Relaxed structures from a DFT study of Fe on Ga's site in ZnInGaO4 (R3m)

They can include metastable forms and reference structures, such as a clean host or a free molecule. Learned potentials proposed many of the starting structures, and made any amorphous part.

A periodic cell (FeGa8In9O36Zn9, charge -3), relaxed in HSE06 with forces of up to 0.12 eV/Å left:
63
Lattice="-4.966 -8.6013 0 4.966 -8.6013 0 -1.6553 -4.7785 8.5883" pbc="T T T"
Zn 1.656 -14.305 0.023
Zn 0.001 -11.459 0.015
Zn 3.294 -11.47 0.017
O -0.009 -15.289 0.541
O -1.667 -12.428 0.537
O 1.642 -12.404 0.52
O -3.312 -9.548 0.545
O 0.006 -9.53 0.538
O 3.312 -9.539 0.541
O -1.635 -6.68 0.528
O 1.669 -6.688 0.55
O 0.009 -3.829 0.528
O 0.006 -17.195 2.497
Ga 0.014 -15.283 2.519
O 1.667 -14.405 2.489
O -1.65 -14.324 2.503
Ga -1.659 -12.409 2.521
Fe 1.633 -12.398 2.514
O -3.312 -11.453 2.487
O -0.088 -11.407 2.507
O 3.388 -11.426 2.498
Ga 3.32 -9.556 2.519
Ga -3.315 -9.544 2.528
Ga -0.005 -9.544 2.52
O -1.661 -8.59 2.487
O 1.659 -8.594 2.503
Ga -1.658 -6.679 2.517
Ga 1.663 -6.682 2.523
O 0.004 -5.724 2.495
Ga -0.001 -3.808 2.518
O -1.65 -18.13 4.478
O -3.308 -15.281 4.475
O -0.01 -15.291 4.478
O -4.947 -12.424 4.481
O -1.681 -12.428 4.48
O 1.648 -12.408 4.488
O -3.308 -9.547 4.481
O 0.001 -9.516 4.478
O -1.636 -6.687 4.479
In 1.655 -14.315 5.51
In 0.006 -11.459 5.5
In 3.304 -11.459 5.508
In 0 -17.192 5.575
In -1.656 -14.326 5.555
In -3.312 -11.46 5.57
In -1.652 -8.588 5.565
In 1.658 -8.588 5.555
In 0.002 -5.723 5.554
O -1.662 -16.23 6.615
O -3.313 -13.377 6.613
O -0.003 -13.368 6.594
O -4.972 -10.51 6.61
O -1.638 -10.51 6.595
O 1.654 -10.498 6.594
O -3.305 -7.624 6.606
O 0.006 -7.627 6.611
O -1.657 -4.765 6.593
Zn -3.312 -13.367 8.581
Zn 0.006 -13.374 8.559
Zn 3.309 -13.37 8.563
Zn -1.638 -10.512 8.567
Zn 1.661 -10.506 8.559
Zn -0.003 -7.636 8.579

A periodic cell (FeGa8In9O36Zn9, charge -3, net moment 4 μB), relaxed in HSE06 with forces of up to 0.11 eV/Å left:
63
Lattice="-4.966 -8.6013 0 4.966 -8.6013 0 -1.6553 -4.7785 8.5883" pbc="T T T"
Zn 1.655 -14.325 0.005
Zn 3.311 -11.458 0.001
O 1.655 -12.413 0.411
O -0.015 -15.29 0.537
O -1.666 -12.425 0.542
O 0.004 -9.533 0.542
O 3.311 -9.531 0.537
O -1.633 -6.688 0.528
O 0.017 -3.827 0.528
O -3.309 -9.548 0.552
O 1.662 -6.684 0.551
O 0.006 -17.194 2.5
Ga 0.013 -15.289 2.522
O 1.663 -14.426 2.479
O -1.649 -14.325 2.505
Ga -1.673 -12.411 2.524
Fe 1.6 -12.378 2.505
O -3.315 -11.452 2.494
O -0.109 -11.395 2.501
O 3.404 -11.412 2.485
Ga 3.325 -9.552 2.522
Ga -3.313 -9.544 2.531
Ga -0.01 -9.532 2.523
O -1.662 -8.588 2.494
O 1.659 -8.595 2.504
Ga -1.658 -6.683 2.517
Ga 1.66 -6.681 2.523
O 0.002 -5.724 2.495
Ga 0.003 -3.807 2.517
O -1.651 -18.132 4.486
O -3.31 -15.28 4.472
O -0.01 -15.29 4.486
O -4.948 -12.427 4.48
O -1.67 -12.424 4.483
O -3.311 -9.546 4.483
O 0.004 -9.527 4.482
O -1.634 -6.686 4.479
O 1.657 -12.413 4.561
In 1.658 -14.315 5.533
In 0.007 -11.46 5.537
In 3.306 -11.462 5.532
In 0.005 -5.725 5.549
In -0.003 -17.191 5.584
In -1.656 -14.327 5.551
In -3.31 -11.463 5.56
In -1.648 -8.588 5.557
In 1.658 -8.589 5.551
O -1.672 -16.225 6.603
O -3.31 -13.377 6.607
O -0.017 -13.375 6.607
O -4.969 -10.522 6.598
O -1.647 -10.505 6.596
O 1.654 -10.483 6.608
O -3.294 -7.621 6.595
O 0.008 -7.629 6.606
O -1.635 -4.778 6.606
Zn -1.657 -16.236 8.584
Zn -3.311 -13.372 8.574
Zn 0.002 -13.371 8.567
Zn -1.645 -10.508 8.566
Zn 1.657 -10.504 8.567
Zn 0.002 -7.634 8.574
Zn -1.654 -4.769 8.567

A periodic cell (FeGa8In9O36Zn9, charge -3, net moment 4 μB), relaxed in HSE06 with forces of up to 0.10 eV/Å left:
63
Lattice="-4.966 -8.6013 0 4.966 -8.6013 0 -1.6553 -4.7785 8.5883" pbc="T T T"
Zn 0.009 -11.474 0.025
Zn 3.306 -11.467 0.01
O 1.662 -12.436 0.409
O -0.017 -15.301 0.542
O -1.671 -12.434 0.542
O -0.001 -9.538 0.54
O 3.308 -9.539 0.538
O -1.642 -6.7 0.54
O 0.013 -3.832 0.539
O -3.311 -9.558 0.552
O 1.654 -6.689 0.552
O 0 -17.209 2.495
Ga -0.011 -15.311 2.529
O 1.648 -14.459 2.497
O -1.656 -14.335 2.506
Fe 1.681 -12.496 2.517
Ga -1.651 -12.415 2.521
O -3.309 -11.461 2.501
O -0.069 -11.423 2.477
O 3.388 -11.41 2.488
Ga -3.315 -9.556 2.53
Ga -0.002 -9.562 2.521
Ga 3.315 -9.552 2.527
O -1.659 -8.611 2.501
O 1.655 -8.598 2.504
Ga -1.652 -6.707 2.521
Ga 1.653 -6.686 2.524
O -0.004 -5.732 2.498
Ga 0 -3.812 2.519
O -1.651 -18.135 4.49
O -3.313 -15.29 4.474
O -0.017 -15.306 4.491
O -4.954 -12.433 4.475
O -1.667 -12.43 4.478
O -3.316 -9.552 4.482
O -0.001 -9.54 4.481
O -1.64 -6.697 4.477
O 1.657 -12.426 4.575
In 1.655 -14.332 5.547
In 0.007 -11.471 5.533
In 3.304 -11.47 5.535
In -0.003 -17.201 5.602
In -1.658 -14.337 5.559
In -3.311 -11.469 5.552
In -1.655 -8.599 5.558
In 1.655 -8.598 5.56
In 0 -5.734 5.551
O -1.675 -16.235 6.616
O -3.315 -13.38 6.603
O -0.015 -13.383 6.61
O -4.97 -10.536 6.596
O -1.651 -10.516 6.597
O 1.652 -10.498 6.61
O -3.294 -7.633 6.603
O 0.001 -7.64 6.606
O -1.638 -4.787 6.608
Zn -3.313 -13.384 8.573
Zn -0.002 -13.377 8.574
Zn -4.971 -10.521 8.583
Zn -1.655 -10.514 8.569
Zn 1.653 -10.513 8.573
Zn 0.001 -7.644 8.576
Zn -1.656 -4.781 8.572

A periodic cell (FeGa8In9O36Zn9, net moment 5 μB), relaxed in DD-RSH-CAM with forces of up to 0.13 eV/Å left:
63
Lattice="-4.966 -8.6013 0 4.966 -8.6013 0 -1.6553 -4.7785 8.5883" pbc="T T T"
O 1.653 -12.425 0.527
O -0.001 -15.293 0.566
O -1.656 -12.424 0.567
O -3.31 -9.56 0.568
O -0.002 -9.56 0.567
O 3.309 -9.559 0.567
O -1.656 -6.692 0.566
O 1.654 -6.691 0.568
O -0.001 -3.824 0.566
O 0.004 -17.207 2.51
Ga 0 -15.301 2.526
O 1.658 -14.36 2.512
O -1.653 -14.338 2.51
Ga -1.661 -12.424 2.527
Fe 1.656 -12.427 2.523
O -3.309 -11.471 2.513
O -0.017 -11.461 2.515
O 3.332 -11.461 2.513
Ga -3.308 -9.56 2.526
Ga -0.004 -9.555 2.527
Ga 3.317 -9.555 2.526
O -1.654 -8.605 2.512
O 1.657 -8.605 2.51
Ga -1.652 -6.699 2.526
Ga 1.656 -6.692 2.526
O 0.001 -5.737 2.51
Ga 0.009 -3.824 2.527
O -1.656 -18.162 4.473
O -3.311 -15.293 4.472
O 0.001 -15.293 4.472
O -4.967 -12.43 4.476
O -1.653 -12.428 4.476
O 1.656 -12.427 4.504
O -3.31 -9.559 4.473
O 0.002 -9.561 4.476
O -1.654 -6.69 4.475
In -0.002 -17.203 5.537
In -1.655 -14.337 5.539
In -3.31 -11.47 5.536
In -1.654 -8.603 5.537
In 1.654 -8.603 5.539
In -0.001 -5.737 5.542
In 1.653 -14.339 5.551
In -0.003 -11.469 5.554
In 3.31 -11.468 5.551
O -1.66 -16.246 6.579
O -3.313 -13.379 6.585
O -0.008 -13.382 6.592
O -4.966 -10.514 6.58
O -1.66 -10.511 6.587
O 1.652 -10.506 6.592
O -3.311 -7.647 6.58
O -0.003 -7.646 6.586
O -1.653 -4.781 6.591
Zn -1.661 -16.246 8.566
Zn -3.313 -13.382 8.577
Zn -0.003 -13.382 8.581
Zn -4.967 -10.518 8.57
Zn -1.657 -10.514 8.579
Zn 1.654 -10.512 8.581
Zn -3.308 -7.646 8.57
Zn -0.001 -7.647 8.578
Zn -1.655 -4.781 8.581

A periodic cell (FeGa8In9O36Zn9, charge -1, net moment 4 μB), relaxed in DD-RSH-CAM:
63
Lattice="-4.966 -8.6013 0 4.966 -8.6013 0 -1.6553 -4.7785 8.5883" pbc="T T T"
Zn 0.002 -11.471 0.017
Zn 3.308 -11.465 0.001
O 1.659 -12.432 0.401
O -1.642 -6.698 0.548
O 0.012 -3.834 0.547
O -0.019 -15.299 0.553
O -1.673 -12.434 0.555
O -3.31 -9.559 0.572
O -0.002 -9.539 0.555
O 3.305 -9.538 0.551
O 1.651 -6.688 0.572
O 0.003 -17.208 2.508
Ga -0.003 -15.313 2.532
O 1.651 -14.472 2.498
O -1.653 -14.337 2.511
Fe 1.691 -12.475 2.508
Ga -1.656 -12.412 2.526
O -3.308 -11.466 2.512
O -0.095 -11.412 2.498
O 3.416 -11.401 2.497
Ga -3.311 -9.559 2.534
Ga -0.01 -9.563 2.527
Ga 3.324 -9.552 2.531
O -1.657 -8.608 2.512
O 1.657 -8.603 2.512
Ga -1.657 -6.71 2.523
Ga 1.654 -6.689 2.53
O -0.003 -5.733 2.503
Ga 0.008 -3.811 2.522
O -1.655 -18.142 4.495
O -3.315 -15.29 4.475
O -0.014 -15.302 4.495
O -4.956 -12.439 4.48
O -1.666 -12.437 4.487
O -3.314 -9.556 4.481
O 0.004 -9.542 4.489
O -1.639 -6.694 4.481
O 1.661 -12.43 4.585
In -1.657 -14.337 5.546
In 1.656 -14.33 5.543
In -3.312 -11.474 5.533
In 0.007 -11.474 5.526
In 3.304 -11.474 5.536
In -1.653 -8.599 5.535
In 1.655 -8.6 5.547
In -0.002 -5.734 5.538
In -0.006 -17.2 5.575
O -1.678 -16.234 6.593
O -3.317 -13.382 6.59
O -0.024 -13.386 6.602
O -4.969 -10.533 6.572
O -1.655 -10.514 6.578
O 1.649 -10.491 6.601
O -3.296 -7.635 6.576
O -0.001 -7.639 6.591
O -1.632 -4.792 6.604
Zn -0.006 -19.12 8.581
Zn -3.312 -13.383 8.576
Zn -0.005 -13.378 8.58
Zn -1.655 -10.515 8.57
Zn 1.651 -10.512 8.579
Zn 0 -7.646 8.577
Zn -1.657 -4.781 8.579

A periodic cell (FeGa8In9O36Zn9, charge -3), relaxed in DD-RSH-CAM with forces of up to 0.15 eV/Å left:
63
Lattice="-4.966 -8.6013 0 4.966 -8.6013 0 -1.6553 -4.7785 8.5883" pbc="T T T"
Zn 1.652 -14.315 0.023
Zn 0.01 -11.464 0.019
Zn 3.3 -11.461 0.016
O -0.019 -15.29 0.55
O -1.664 -12.426 0.548
O 1.655 -12.412 0.513
O 0.007 -9.533 0.549
O 3.308 -9.529 0.549
O -1.637 -6.684 0.542
O 0.011 -3.825 0.542
O -3.313 -9.546 0.557
O 1.662 -6.683 0.562
O 0.006 -17.194 2.496
Ga 0.008 -15.289 2.524
O 1.658 -14.434 2.485
O -1.653 -14.325 2.502
Ga -1.659 -12.408 2.526
Fe 1.651 -12.41 2.517
O -3.309 -11.451 2.487
O -0.094 -11.403 2.505
O 3.408 -11.405 2.495
Ga -3.314 -9.544 2.531
Ga -0.006 -9.545 2.524
Ga 3.323 -9.548 2.522
O -1.661 -8.594 2.487
O 1.659 -8.591 2.501
Ga -1.659 -6.687 2.522
Ga 1.656 -6.679 2.528
O -0.002 -5.721 2.496
Ga 0.005 -3.803 2.523
O -1.653 -18.125 4.479
O -3.31 -15.281 4.475
O -0.015 -15.292 4.48
O -4.947 -12.424 4.482
O -1.677 -12.427 4.481
O 1.654 -12.411 4.505
O -3.312 -9.544 4.48
O 0.003 -9.518 4.478
O -1.637 -6.689 4.48
In -1.657 -14.326 5.55
In 1.654 -14.316 5.508
In 0.005 -11.457 5.498
In 3.305 -11.457 5.507
In 1.657 -8.589 5.55
In 0.002 -5.722 5.546
In -0.005 -17.191 5.57
In -3.308 -11.459 5.56
In -1.65 -8.592 5.556
O -1.666 -16.228 6.604
O -3.313 -13.376 6.602
O -0.005 -13.368 6.584
O -4.969 -10.512 6.595
O -1.641 -10.509 6.587
O 1.654 -10.496 6.584
O -3.303 -7.626 6.591
O 0.005 -7.627 6.6
O -1.651 -4.768 6.582
Zn -4.966 -16.237 8.583
Zn -3.31 -13.37 8.584
Zn 0.001 -13.368 8.561
Zn 3.309 -13.369 8.564
Zn -1.645 -10.507 8.572
Zn 1.654 -10.503 8.562

A periodic cell (FeGa8In9O36Zn9, charge -3, net moment 4 μB), relaxed in DD-RSH-CAM with forces of up to 0.17 eV/Å left:
63
Lattice="-4.966 -8.6013 0 4.966 -8.6013 0 -1.6553 -4.7785 8.5883" pbc="T T T"
Zn 1.655 -14.328 0.007
Zn 3.313 -11.457 0.002
O 1.656 -12.413 0.406
O -0.017 -15.291 0.546
O 3.311 -9.529 0.545
O -1.631 -6.69 0.539
O 0.019 -3.827 0.539
O -1.666 -12.424 0.552
O -3.309 -9.548 0.563
O 0.004 -9.532 0.551
O 1.661 -6.683 0.563
O 0.006 -17.194 2.499
Ga 0.011 -15.292 2.525
O 1.662 -14.444 2.475
O -1.65 -14.324 2.505
Ga -1.674 -12.408 2.527
Fe 1.606 -12.382 2.512
O -3.314 -11.451 2.494
O -0.118 -11.39 2.496
O 3.419 -11.402 2.48
Ga -3.312 -9.545 2.533
Ga -0.013 -9.532 2.525
Ga 3.327 -9.548 2.524
O -1.662 -8.59 2.494
O 1.658 -8.595 2.503
Ga -1.657 -6.687 2.521
Ga 1.659 -6.681 2.526
O 0.001 -5.723 2.497
Ga 0.008 -3.806 2.521
O -1.653 -18.132 4.484
O -3.31 -15.281 4.471
O -0.01 -15.29 4.486
O -4.95 -12.426 4.48
O -1.668 -12.424 4.482
O -3.312 -9.544 4.479
O 0.005 -9.528 4.48
O -1.636 -6.686 4.48
O 1.654 -12.411 4.579
In -1.656 -14.326 5.545
In 1.656 -14.315 5.534
In 0.004 -11.457 5.539
In 3.305 -11.459 5.533
In -1.647 -8.591 5.548
In 1.657 -8.591 5.545
In 0.006 -5.724 5.541
In -0.005 -17.192 5.576
In -3.308 -11.463 5.55
O -1.674 -16.224 6.59
O -3.311 -13.376 6.596
O -0.02 -13.376 6.601
O -4.966 -10.523 6.586
O -1.65 -10.505 6.589
O 1.653 -10.48 6.603
O -3.292 -7.624 6.581
O 0.007 -7.629 6.595
O -1.631 -4.779 6.598
Zn -4.963 -16.236 8.576
Zn -1.657 -16.236 8.585
Zn -3.31 -13.373 8.576
Zn 0.001 -13.37 8.572
Zn -1.646 -10.507 8.572
Zn 1.656 -10.503 8.573
Zn -1.653 -4.77 8.57

A periodic cell (FeGa8In9O36Zn9, charge -3, net moment 4 μB), relaxed in DD-RSH-CAM with forces of up to 0.22 eV/Å left:
63
Lattice="-4.966 -8.6013 0 4.966 -8.6013 0 -1.6553 -4.7785 8.5883" pbc="T T T"
Zn 0.007 -11.473 0.027
Zn 3.307 -11.467 0.011
O 1.662 -12.437 0.408
O 3.308 -9.538 0.549
O -0.018 -15.302 0.553
O -1.672 -12.434 0.554
O -3.31 -9.558 0.564
O -0.001 -9.537 0.552
O -1.641 -6.701 0.551
O 1.654 -6.689 0.565
O 0.015 -3.832 0.551
O 0.001 -17.209 2.493
Ga -0.009 -15.312 2.533
O 1.649 -14.467 2.495
O -1.655 -14.337 2.505
Fe 1.677 -12.486 2.524
Ga -1.657 -12.417 2.525
O -3.31 -11.458 2.5
O -0.088 -11.413 2.476
O 3.403 -11.403 2.487
Ga -3.315 -9.555 2.534
Ga -0.004 -9.557 2.526
Ga 3.317 -9.55 2.531
O -1.66 -8.611 2.5
O 1.655 -8.597 2.503
Ga -1.653 -6.708 2.526
Ga 1.653 -6.686 2.529
O -0.004 -5.733 2.498
Ga 0.004 -3.813 2.524
O -1.653 -18.136 4.49
O -3.313 -15.29 4.474
O -0.018 -15.305 4.49
O -4.954 -12.434 4.476
O -1.668 -12.431 4.479
O -3.314 -9.554 4.482
O -0.001 -9.541 4.482
O -1.639 -6.698 4.478
O 1.657 -12.427 4.596
In 1.656 -14.334 5.541
In -3.311 -11.471 5.544
In 0.006 -11.472 5.528
In 3.305 -11.47 5.53
In 0.001 -5.736 5.544
In -0.003 -17.201 5.587
In -1.658 -14.337 5.551
In -1.653 -8.599 5.55
In 1.655 -8.598 5.552
O -1.673 -16.237 6.603
O -3.314 -13.381 6.592
O -0.016 -13.386 6.601
O -4.968 -10.534 6.583
O -1.652 -10.516 6.587
O 1.652 -10.497 6.6
O -3.296 -7.637 6.59
O 0.002 -7.641 6.595
O -1.636 -4.789 6.599
Zn -3.312 -13.384 8.575
Zn -0.002 -13.377 8.577
Zn -4.97 -10.521 8.584
Zn -1.654 -10.514 8.572
Zn 1.653 -10.513 8.576
Zn 0.001 -7.644 8.578
Zn -1.656 -4.781 8.575

A periodic cell (FeGa8In9O36Zn9, charge +1, net moment 4 μB), relaxed in HSE06 with forces of up to 0.14 eV/Å left:
63
Lattice="-4.966 -8.6013 0 4.966 -8.6013 0 -1.6553 -4.7785 8.5883" pbc="T T T"
O 0.002 -15.29 0.562
O -1.651 -12.429 0.559
O -3.315 -9.558 0.552
O 0.004 -9.563 0.559
O 3.308 -9.563 0.562
O -1.66 -6.69 0.573
O 1.653 -6.692 0.552
O -0.005 -3.823 0.573
O 1.654 -12.426 0.664
O 0 -17.205 2.512
Ga -0.012 -15.297 2.525
O -1.657 -14.342 2.513
O 1.656 -14.307 2.505
Ga -1.663 -12.438 2.524
Fe 1.656 -12.427 2.536
O -3.306 -11.473 2.513
O 0.029 -11.488 2.5
O 3.284 -11.486 2.506
Ga -3.309 -9.56 2.521
Ga 0.007 -9.547 2.524
Ga 3.308 -9.547 2.525
O -1.651 -8.606 2.513
O 1.658 -8.6 2.513
Ga -1.641 -6.697 2.531
Ga 1.657 -6.693 2.524
O 0.007 -5.74 2.523
Ga 0.012 -3.835 2.531
O 1.658 -12.427 4.363
O -1.654 -18.175 4.473
O -3.306 -15.296 4.483
O 0.013 -15.287 4.473
O -4.977 -12.414 4.478
O -1.641 -12.419 4.472
O -3.311 -9.559 4.477
O 0.001 -9.575 4.471
O -1.672 -6.688 4.478
In 0.002 -17.205 5.527
In -1.655 -14.336 5.535
In -3.309 -11.466 5.54
In -1.659 -8.606 5.54
In 1.654 -8.604 5.535
In 0 -5.736 5.537
In 1.653 -14.361 5.56
In -0.023 -11.457 5.557
In 3.33 -11.456 5.56
O -1.645 -16.254 6.601
O -3.312 -13.375 6.591
O 0.021 -13.367 6.574
O -4.963 -10.496 6.616
O -1.666 -10.507 6.604
O 1.654 -10.54 6.574
O -3.324 -7.658 6.615
O -0.006 -7.649 6.591
O -1.683 -4.764 6.576
Zn -1.687 -16.231 8.564
Zn -3.314 -13.382 8.57
Zn 0.001 -13.376 8.567
Zn -4.964 -10.548 8.576
Zn -1.659 -10.514 8.579
Zn 1.65 -10.52 8.567
Zn -3.281 -7.633 8.576
Zn -0.003 -7.646 8.57
Zn -1.658 -4.78 8.571

A periodic cell (FeGa8In9O36Zn9, charge +1, net moment 4 μB), relaxed in DD-RSH-CAM with forces of up to 0.11 eV/Å left:
63
Lattice="-4.966 -8.6013 0 4.966 -8.6013 0 -1.6553 -4.7785 8.5883" pbc="T T T"
Zn -1.664 -14.33 0.014
Zn -4.955 -8.61 0.018
Zn 1.645 -8.601 0.014
O 1.645 -12.419 0.241
O -0.005 -15.301 0.574
O -1.672 -12.415 0.571
O -3.299 -9.567 0.573
O -0.019 -9.551 0.571
O 3.314 -9.552 0.574
O -1.647 -6.711 0.578
O 1.649 -6.689 0.571
O 0.02 -3.823 0.578
O 1.659 -14.287 2.434
O 0.052 -11.501 2.432
O 3.268 -11.5 2.434
O 0.003 -17.206 2.514
Ga -0.002 -15.292 2.531
O -1.651 -14.335 2.504
Ga -1.653 -12.427 2.529
O -3.307 -11.474 2.538
Ga -3.304 -9.563 2.529
Ga 0.002 -9.561 2.529
Ga 3.308 -9.558 2.531
O -1.65 -8.605 2.538
O 1.655 -8.608 2.504
Ga -1.648 -6.695 2.537
Ga 1.654 -6.691 2.524
O -0.003 -5.734 2.515
Ga 0.006 -3.83 2.536
Fe 1.658 -12.428 2.774
O -1.656 -18.197 4.468
O -3.309 -15.294 4.464
O 0.031 -15.275 4.468
O -5.001 -12.409 4.475
O -1.614 -12.409 4.468
O -3.313 -9.558 4.478
O 0.006 -9.604 4.468
O -1.687 -6.67 4.475
O 1.655 -12.426 4.62
In 0 -17.204 5.5
In -1.656 -14.329 5.505
In -3.306 -11.472 5.503
In -1.652 -8.606 5.502
In 1.648 -8.607 5.505
In -0.002 -5.734 5.52
In 1.654 -14.36 5.626
In -0.025 -11.456 5.639
In 3.33 -11.458 5.627
O -1.658 -16.247 6.553
O -3.313 -13.373 6.564
O -0.023 -13.395 6.617
O -4.947 -10.501 6.597
O -1.683 -10.498 6.6
O 1.656 -10.488 6.617
O -3.312 -7.669 6.596
O -0.009 -7.649 6.564
O -1.638 -4.79 6.621
Zn -1.789 -16.172 8.513
Zn -3.315 -13.382 8.555
Zn -4.959 -10.657 8.555
Zn -1.659 -10.513 8.587
Zn -3.185 -7.583 8.554
Zn -0.003 -7.645 8.555
